Simulation summary

Task: estimate the rVV10 result for SnWMoS6 (Cm) (-1% uniaxial strain along [010]) (remark: without LO-TO splitting).
Answer: highest zone-center phonon 400 cm-1

Q: What does DFT (PBEsol) give for TiCuAl (Imma) (remark: without LO-TO splitting)?
A: The highest zone-center phonon is 499 cm-1.

Task: estimate the DFT (PBEsol) result for Be2CdO4Zn (P3m1, no. 156) (remark: without LO-TO splitting).
Answer: highest zone-center phonon 942 cm-1

Q: What does DFT (r2SCAN) give for O12Sc5WY (P1, no. 1) (+1% biaxial strain in the (001) plane) (remark: without LO-TO splitting)?
A: The highest zone-center phonon is 826 cm-1.

Q: What does DFT (r2SCAN) give for BaCdGaPd (R3m, no. 160) (+1% uniaxial strain along [0001]) (remark: without LO-TO splitting)?
A: The highest zone-center phonon is 168 cm-1.

Task: estimate the DFT (PBEsol) result for Y6Mg2AlIn3 (I4mm) (on the lattice of Y6Zn2AlIn3) (remark: without LO-TO splitting).
Answer: highest zone-center phonon 255 cm-1

Q: What does hybrid DFT (HSE06) give for delafossite CuLaO2 (+2.4% biaxial strain in the (0001) plane, other dimensions held) (remark: without LO-TO splitting)?
A: The highest zone-center phonon is 618 cm-1.
Measurements on unstrained CuLaO2 (3-layer polytype, R-3m) find a highest zone-centre phonon of 652 cm⁻¹ (powder, Raman).

Q: What does PET-OMat-S (machine-learned potential) give for 2H-GeSi (+3.6% shear strain between [11-20] and [0001]) (remark: without LO-TO splitting)?
A: The highest zone-center phonon is 398 cm-1.
In experiments on Si0.5Ge0.5 (diamond-type random alloy, Fd-3m), the highest zone-centre phonon is 490 cm⁻¹ (film, 300 K, Raman scattering).

Task: estimate the hybrid DFT (HSE06) result for Al4ScW2 (I4/mmm, no. 139) (remark: without LO-TO splitting).
Answer: highest zone-center phonon 444 cm-1

Q: What does DFT (r2SCAN) give for AsGa6N2P3 (P3m1, no. 156) (remark: without LO-TO splitting)?
A: The highest zone-center phonon is 630 cm-1.

Task: estimate the DFT (r2SCAN) result for In3N2P (P3m1) (+2% uniaxial strain along [11-20]) (remark: without LO-TO splitting).
Answer: highest zone-center phonon 547 cm-1

Q: What does DFT (PBEsol) give for β-N4Si3 (+1% uniaxial strain along [0001]) (remark: without LO-TO splitting)?
A: The highest zone-center phonon is 1031 cm-1.
Experimentally, unstrained N4Si3 (P63/m) has a highest zone-centre phonon of 1047 cm⁻¹ (Raman).

Q: What does GFN1-xTB (tight binding) give for AlAs4Ga2In (P3m1, no. 156) (remark: without LO-TO splitting)?
A: The highest zone-center phonon is 335 cm-1.

Task: estimate the DFT (r2SCAN) result for hexagonal GaP (remark: without LO-TO splitting).
Answer: highest zone-center phonon 376 cm-1
In the lab, GaP (F-43m) shows a highest zone-centre phonon of 366 cm⁻¹ (300 K, infrared reflectivity).

Task: estimate the DFT (PBEsol) result for Hf3Ru2Fe (P4/mmm) (remark: without LO-TO splitting).
Answer: highest zone-center phonon 239 cm-1

Q: What does SevenNet-0 (machine-learned potential) give for BeCdO4Zn2 (R3m, no. 160) (remark: without LO-TO splitting)?
A: The highest zone-center phonon is 905 cm-1.

Q: What does r²SCAN+D3(BJ)-ATM give for GeK2MgS4 (I-42m, no. 121) (remark: without LO-TO splitting)?
A: The highest zone-center phonon is 406 cm-1.

Task: estimate the DFT (LDA) result for CuNi4Y (F-43m, no. 216) (remark: without LO-TO splitting).
Answer: highest zone-center phonon 372 cm-1

Q: What does hybrid DFT (HSE06) give for Y6WO12 (R-3) (remark: without LO-TO splitting)?
A: The highest zone-center phonon is 817 cm-1.

Q: What does DFT (r2SCAN) give for alpha-P2Zn (P4_32_12, no. 96) (+3% biaxial strain in the (001) plane, other dimensions held) (remark: without LO-TO splitting)?
A: The highest zone-center phonon is 458 cm-1.

Task: estimate the Stillinger-Weber (force field) result for Hg5Se2Te3 (R3m) (+1.5% uniaxial strain along [1-100], other dimensions held) (remark: without LO-TO splitting).
Answer: highest zone-center phonon 203 cm-1

Q: What does PET-OMat-S (machine-learned potential) give for CoCrNb (Imma, no. 74) (at 6 GPa) (remark: without LO-TO splitting)?
A: The highest zone-center phonon is 341 cm-1.

Q: What does hybrid DFT (HSE06) give for AgPd2Sb (Fm-3m, no. 225) (remark: without LO-TO splitting)?
A: The highest zone-center phonon is 155 cm-1.

Q: What does SOGGA11 give for InMg2Nb (P4/mmm, no. 123) (remark: without LO-TO splitting)?
A: The highest zone-center phonon is 274 cm-1.